First-principles data

| Compound | Space group | Case | Functional | Remark | Work function [eV] | measured |
|---|---|---|---|---|---|---|
| Pt | Fm-3m | (111) surface, 20.6 Å film | DFT (PBE) | - | 5.67 | work function 6.1 eV ((111) face) |
| ordered MoSe₀.₅Te₁.₅ | Pm, monoclinic | two-dimensional structure, thickness of 2 layers | PBE+D3(BJ) | doubtful | 4.74 | - |
| frohbergite (FeTe₂) | - | (110) facet, d_slab = 11.9 Å | DFT (PBEsol) | doubtful | 4.77 | - |
| GeSi3 | C2 | (100) surface, 13.5 Å film, hydrogen-capped | DFT-LDA | - | 4.32 | - |
| CoCl2 | P-3m1 | sheet, 2 layers | DFT-LDA | - | 6.23 | - |
| RuIr intermetallic | P6̄m2, hexagonal | (112̄0) facet, d_slab = 4.1 Å | DFT (PBEsol) | - | 4.91 | - |
| As₂SSe₂ | - | phosphorus on the sulfur site (1-fold site) in a sheet, 25% P doping | AM05 | doubtful | 4.97 | - |
| hafnium titanium nitride Hf₂TiN₃ | Immm, orthorhombic | (010) facet, d_slab = 6.7 Å | r2SCAN+rVV10 | - | 2.35 | - |
| MoPt₂ intermetallic | Immm, orthorhombic | (001) facet, d_slab = 16.5 Å | optB88-vdW | - | 5.68 | - |
| orthorhombic InS | - | (010) facet, d_slab = 10.7 Å | DFT (PBEsol) | - | 4.35 | - |
| Sn | - | (110)-oriented slab, ~10 Å thick, outermost Sn replaced by Si | DFT (PBE) | - | 4.78 | - |
| Fe3Pt | - | (111) film, about 9 Å thick | DFT (PBE) | - | 4.82 | - |